Computed values

With GW (G0W0@PBE), we obtain for rhombohedral AlAsInSb (#160) a calculated minimum vertical band gap of 0.662 eV. In experiments on unstrained Sb2S3 (Pnma), the smallest direct gap is 1.72 eV (single crystal, direct, optical absorption). With PBE0@PBE, we obtain for monoclinic Sb₂S₃ (antimony trisulfide) (#12) (uniaxial strain ∥ [100]: -4.5%, transverse dimensions constant) a calculated minimum vertical band gap of 1.995 eV. With GW (G0W0@PBE), we obtain for cubic PbTiO3 (Pm-3m) (started as Pmmm) a calculated minimum vertical band gap of 2.841 eV. In the lab, CaSe (Fm-3m) shows a smallest direct gap of 4.9 eV (NaCl structure, 2 K, at X). With DFT (LDA), we obtain for rock salt calcium selenide (#225) a calculated minimum vertical band gap of 2.747 eV. With DFT (LDA), we obtain for a two-dimensional structure of As₂Se₃ (arsenic triselenide) a calculated minimum vertical band gap of 0.945 eV. Calculations on a two-dimensional structure of SSe₇Zr₄ (both in-plane lattice constants changed by +3%) with DFT (r2SCAN) yield a calculated minimum vertical band gap of 1.283 eV. With DFT (PBE), we obtain for monoclinic NbO₅Ta (#6) (external pressure of 6 GPa) a calculated minimum vertical band gap of 2.728 eV. Calculations on trigonal Br₆CsTiTl (#156) with DFT (PBEsol) yield a calculated minimum vertical band gap of 1.490 eV. Calculations on ZnHfO3 (Cm) with HSE03 yield a calculated minimum vertical band gap of 4.362 eV. In the lab, SrHfO3 (Pnma) shows a band gap of 6.1 eV (film, spectroscopic ellipsometry). Calculations on orthorhombic SrHfO₃ (strontium hafnate) (#74) (+0.5% uniaxial strain parallel to [100]) with AM05 yield a calculated minimum vertical band gap of 4.040 eV. Calculations on rhombohedral CdMgO₆Sn₂ (#146) (biaxially strained by +2% in the (0001) plane) with HSE06@PBE yield a calculated minimum vertical band gap of 2.979 eV. Calculations on Mg2C (Fm-3m) with B3LYP yield a calculated minimum vertical band gap of 2.844 eV.